Computed values

| compound | symmetry | case | theory | remark | result | experiment |
|---|---|---|---|---|---|---|
| CsCl-type LiHg | #221 | neutral Li vacancy, 32-site supercell | PBE | - | DOS within ~0.4 eV of EF 0.331 states/eV per atom | - |
| LiAlS2 | R3m | - | PBE | - | effective mass of electrons 0.27 m_e | - |
| RuIrO4 | P-421m | neutral Ru-on-Ir antisite, 24-atom cell, from the pure elements | r2SCAN | doubtful | defect formation enthalpy ΔHf -0.83 eV | - |
| Pd6GeSi2 | P3 | neutral Si vacancy (site 1 of 2), 27-atom cell, from the pure elements | PET-MAD-S 1.6 (machine-learned potential) | - | defect formation enthalpy ΔHf 2.20 eV | - |
| Sn3GeSSe7 | Pm | - | PBE+D3(BJ) | - | V/N 24.4 Å³/atom | - |
| Au | #139 | - | PBEsol | - | V/N 17.4 Å³/atom | Au (Fm-3m): volume 16.88 Å³/atom (293 K, diffraction) |
| Ti4AuZn | C2/m | - | PW91 | - | V/N 16.8 Å³/atom | - |
| (110)-oriented TiTaSi4 surface | #22 | d_slab = 4.1 Å | r2SCAN | doubtful | DOS within ~0.2 eV of EF 0.627 states/eV per atom | - |
| BiSbSeTe2 | #6 | - | PBE+D3(BJ) | - | formation energy -0.23 eV per atom | - |
| (11-20)-oriented MoSiC2 surface | #186 | d_slab = 7.8 Å | PET-OMat-S (machine-learned potential) | - | surface energy γ 1.87 J/m² | - |
| In2Al2PAs3 | #8 | - | PBE0@PBE | - | calculated minimum direct band gap 2.242 eV | - |
| CuInTe2 | #122 | - | PET-OMat-S (machine-learned potential) | - | V/N 31.2 Å³/atom | volume 29.33 Å³/atom (diffraction) |
| LaAlO3 | #74 | neutral La vacancy, 40-site supercell | PBEsol | - | average displacement of first-nearest-neighbor atoms away from the defect site 0.094 Å; greatest distance moved by any host atom 0.337 Å | - |
| tetragonal LaC2 | I4/mmm | (001) surface, 16.3 Å film | PBE+D3(BJ) | - | work function 4.07 eV | - |
| (11-20)-oriented HfZrCN surface | #160 | d_slab = 9.8 Å | r2SCAN | - | work function 3.09 eV | - |
| FePdSn4 | #97 | - | r2SCAN | - | magnetic moment 0.30 μ_B/atom | - |